Computed values

rosiaite-type lead metaantimonate, at a pressure of 2.5 GPa; MS2; theoretical band gap Eg: 2.08 eV [measured: PbSb2O6 (P-31m) at ambient pressure: band gap = 3.54 eV (powder, UV-vis diffuse reflectance)]
Ni3Fe2Co2 (space group Imm2); DFT (r2SCAN); theoretical band gap Eg: 0.00 eV
double perovskite Ba2ZnUO6; optB88-vdW+U; theoretical band gap Eg: 2.89 eV
Si2H2Cl4 (space group P2_1/c); GW (G0W0@r²SCAN); theoretical band gap Eg: 7.40 eV
FeSeO (space group P2_1/c), at a pressure of 5 GPa; hybrid DFT (HSE06); theoretical band gap Eg: 2.97 eV
TaNi (space group Pm-3m), at the lattice parameters of TaCu; DFT (LDA); theoretical band gap Eg: 0.00 eV
CaSiP2O8 (space group C2/c); hybrid DFT (HSE06); theoretical band gap Eg: 7.78 eV
Cu2CdSiS4 (space group Pmn2_1); HLE17; theoretical band gap Eg: 1.99 eV [measured: band gap = 2.45 eV (wurtz-stannite, 300 K, indirect)]
ScBiSe3 (space group P2_1/m); DFT (LDA); theoretical band gap Eg: 0.79 eV
PuH3 (space group P63/mmc); PBEsol+SOC; theoretical band gap Eg: 0.00 eV
silica (SiO2) (space group P1); B3LYP; theoretical band gap Eg: 7.82 eV [measured: SiO2 (phase not stated): band gap = 9.0 eV (300 K)]
C20H10N2 (space group P-1), at a pressure of 6 GPa; RS-DDH; theoretical band gap Eg: 1.54 eV